When Sn2HfS6 [P-3m1] (-3% biaxial strain in the (0001) plane, other dimensions held) is calculated with GGA-PBEsol, the conduction-band effective mass is 0.47 mₑ. When TiZrHf₂O₈ [I4̄2m, #121] (under uniaxial strain of +0.8% in the [100] direction) is calculated with GGA-PBE, the calculated lowest direct bandgap is 3.439 eV. We ran DFT-LDA on BiAlSe3 [R-3c] (on the lattice of YAlSe3) (remark: doubtful) and found that its DOS within ~0.2 eV of EF is 0.124 states/eV per atom. We ran GGA-PBE on ordered Sc₀.₅Ga₀.₅N [R3̄m, #166] (lattice parameters set to ScInN₂ values) (remark: without LO-TO splitting) and found that its ω_max(Γ) is 510 1/cm. We ran r2SCAN+rVV10 on TiWV₂O₈ [Pm, #6] and found that its net spin moment is 0.28 Bohr magnetons per atom. When Zn₄Hg₄S₇Se [P3m1, #156] (under uniaxial strain of -3% in the [0001] direction) is calculated with PW91 (remark: doubtful: it includes the strain energy of another functional's geometry), the ΔE vs. the undeformed cell is 5.563 meV/atom. We ran AM05 on Ru [Fm-3m] and found that its elastic stiffness constant C44 is 272.1 GPa, its ν (Hill average) is 0.255, its vL (polycrystal) is 6.995 km s⁻¹, its vt (polycrystal) is 4.014 km s⁻¹ and its Debye characteristic temperature from elastic data is 560.4 K. When Ru (P63/mmc) is measured, the Poisson's ratio is 0.245 (single crystal, Hill average of measured single-crystal constants), the longitudinal speed of sound is 6.534 km/s (298 K) and the Debye temperature is 555 K (compiled low-temperature limit). When Ru (hcp, P63/mmc) is measured, the transverse speed of sound is 3740 m/s. When Hg₂AsCl [R3m, #160] is calculated with r2SCAN+rVV10 (remark: doubtful), the Fermi-surface average of vF is 3.431 10⁵ m/s. When GeZr3O8 [C222] is calculated with GGA-PBE (remark: doubtful), the mh* (harmonic average over directions) is 4.665 mₑ. When Hg₃Cd₅S₇Se [R3m, #160] (under uniaxial strain of +3% in the [0001] direction) is calculated with Stillinger-Weber (force field), the volume is 25.7 Å³/atom. We ran HSE06@PBE on sodium hydroxide [Pbcm, #57] and found that its calculated Eg is 5.21 eV. We ran GGA-PBEsol on manganese(III) oxide [R3̄c, #167] (magnetic ordering: ferromagnetic) and found that its volume is 8.8 Å³/atom. Experimentally, Mn2O3 (Ia-3) has a volume of 10.44 Å³/atom (diffraction). We ran GGA-PBE on Ni₂Pd₂GeSi [P6̄m2, #187] and found that its ΔEf is -0.30 eV atom⁻¹. When ordered Sn₁.₂₅Si₀.₇₅C [Pm, #6] is calculated with DFT-LDA, the calculated Eg is 0.00 eV. We ran HSE on Ga2Al2SnO8 [C2/m] and found that its calculated lowest direct bandgap is 4.877 eV. We ran PET-OMat-S (machine-learned potential) on NbNa₃Se₄ [I4̄3m, #217] and found that its elastic stiffness constant C11 is 30.25 GPa, its elastic stiffness constant C12 is 10.79 GPa and its elastic stiffness constant C44 is -9.51 GPa. We ran PBE+D3 on lithium fluoride and found that its calculated Eg is 9.35 eV. Measurements on LiF (Fm-3m) find a band gap of 13.6 eV (NaCl structure). When a two-dimensional structure of indium monosulfide is calculated with GGA-PBE, the IP is 5.67 eV. When WTaCN [Pmn2₁, #31] is calculated with PET-MAD-S 1.6 (machine-learned potential) (remark: without LO-TO splitting), the ω_max(Γ) is 706 1/cm. We ran MACE-MPA-0 (machine-learned potential) on MnFePtNi [Pmm2] (-1.5% biaxial strain in the (001) plane) and found that its volume is 13.0 Å³/atom. We ran PET-OMat-S (machine-learned potential) on AlNaSi [P4/nmm, #129] ((001) biaxial strain, ε = +0.75%) (remark: without LO-TO splitting) and found that its ω_max(Γ) is 372 1/cm. When InTe [C2/m] is calculated with PBE+D3(BJ) (remark: without LO-TO splitting), the ω_max(Γ) is 181 1/cm. We ran AM05 on BST50 [Cm, #8] and found that its calculated lowest direct bandgap is 2.381 eV. In the lab, BaSrTi2O6 (alloy, Pm-3m) shows a smallest direct gap of 3.96 eV (film, optical transmittance). We ran HSE on phosphorus triiodide [R3̄, #148] (uniaxial [11̄00] strain of -1.5%, laterally clamped) and found that its calculated lowest direct bandgap is 2.879 eV. When TaTiO₄ [I4̄m2, #119] (uniaxial [100] strain of +3%, laterally clamped) is calculated with GGA-PBE, the average nearest-neighbor distance ⟨dNN⟩ is 2.007 angstrom, the shortest O nearest-neighbour distance is 1.969 angstrom and the d_max from O to its first coordination shell is 2.145 angstrom. When lithium tetraiodoindate [P3̄m1, #164] is calculated with DFT-LDA, the DOS within ~0.4 eV of EF is 0.610 states/eV per atom. We ran GGA-PBEsol on GaInNAs [R3m, #160] (remark: doubtful) and found that its DOS within ~0.2 eV of EF is 0.320 states/eV per atom and its Fermi-surface average of vF is 3.707 10⁵ m/s. When Ti₃C₂Ge [P6₃/mmc, #194] is calculated with GGA-PBEsol, the DOS within ~0.4 eV of EF is 0.306 states/eV per atom. We ran PET-MAD-S 1.6+D3(BJ) (machine-learned potential) on AlGaIn₂Sb₄ [Cm, #8] and found that its Debye characteristic temperature from elastic data is 220.9 K. We ran HSE on a sheet of WSTe and found that its calculated lowest direct bandgap is 2.033 eV. We ran MACE-MPA-0 (machine-learned potential) on NbHfPb₂O₆ [P4/mmm, #123] (under uniaxial strain of -0.5% in the [001] direction) and found that its volume is 14.1 Å³/atom. When AlInAsSb [Pm, #6] (under uniaxial strain of +2.25% in the [100] direction) is calculated with PBE+D3, the ΔE vs. the undeformed cell is 3.333 meV/atom and the uniaxial tensile stress (negative in compression) is 1.618 GPa.